Simulation summary

silicon carbide (P-6m2) by r²SCAN+D4 => volume 8.9 Å³ per atom [expt.: SiC (R3m): volume 10.33 Å³/atom (diffraction)]
Ge2Sb2S5 (P-3m1) by rev-vdW-DF2 => hole mass (harmonic mean over directions) 0.362 m_e
LaLuO3 (P3m1), +1.6% biaxial strain in the (0001) plane, other dimensions held by MACE-MPA-0 (machine-learned potential) => lowest optical phonon at the zone centre (negative if imaginary) 76.99 cm⁻¹
MoNiCu (P3m1) by EAM (force field) => lowest optical phonon at the zone centre (negative if imaginary) 65.98 cm⁻¹
NaLiS2 (P3m1), +1.5% biaxial strain in the (0001) plane, other dimensions held by PBEsol+D3 => mean electron mass 0.57 electron masses
RbCoZrF7 (Cmcm) by DFT (r2SCAN) => net moment 0.30 μB per atom
SnS, sheet, on the lattice of SnSe by HSE06@PBE => theoretical band gap 1.91 eV
Mo3IrCuAl3 (P3m1), -1% biaxial strain in the (0001) plane by DFT-PBEsol => density of states within about 0.2 eV of the Fermi level 0.552 states/eV per atom, energy relative to the unstrained cell 3.448 meV/atom, mean in-plane stress, positive in tension -3.563 GPa
infinite-layer CaCuO2, +2.4% biaxial strain parallel to (001) by DFT (LDA) => density of states within about 0.2 eV of the Fermi level 0.190 states/eV per atom, mean Fermi velocity 6.314 10⁵ m/s, energy relative to the unstrained cell 18.72 meV/atom, mean in-plane stress, positive in tension 11.35 GPa
SnGe6Si (Cm), +3% biaxial strain parallel to (001) by DFT-PBEsol => theoretical band gap 0.00 eV
VPtS4 (P2/m), external pressure of 1 GPa by hybrid DFT (HSE06) => largest spin moment on one atom 1.149 μB
zirconium disulfide, two-dimensional structure, -0.75% uniaxial strain along the shortest lattice vector by DFT (r2SCAN) => ionization potential 6.76 eV
rock-salt NaBr (Fm-3m), at 4 GPa by DFT (LDA) => theoretical band gap 4.07 eV [expt.: NaBr (NaCl structure, Fm-3m) at ambient pressure: band gap 7.5 eV]
Ge5Se4Te (C2/m), external pressure of 1 GPa by DFT (r2SCAN) => lattice constant a 13.26 Å, lattice constant b 4.006 Å, lattice constant c 9.812 Å, density 5.901 g/cm³, mean distance to the nearest neighbour 2.762 Å, change in volume -1.799 %
BaSrHf2O6 (P4/mmm), [110], [001] shear strain component = +3.6% by DFT (r2SCAN) (remark: doubtful) => hole mass (harmonic mean over directions) 1.283 m_e
HfTiVN3 (P3m1), at 16 GPa by DFT (r2SCAN) => lattice constant a 3.013 Å, lattice constant c 7.225 Å, density 9.336 g/cm³, mean distance to the nearest neighbour 2.098 Å, shortest distance from Hf to its first shell of neighbours 2.157 Å, longest distance from Hf to its first shell of neighbours 2.180 Å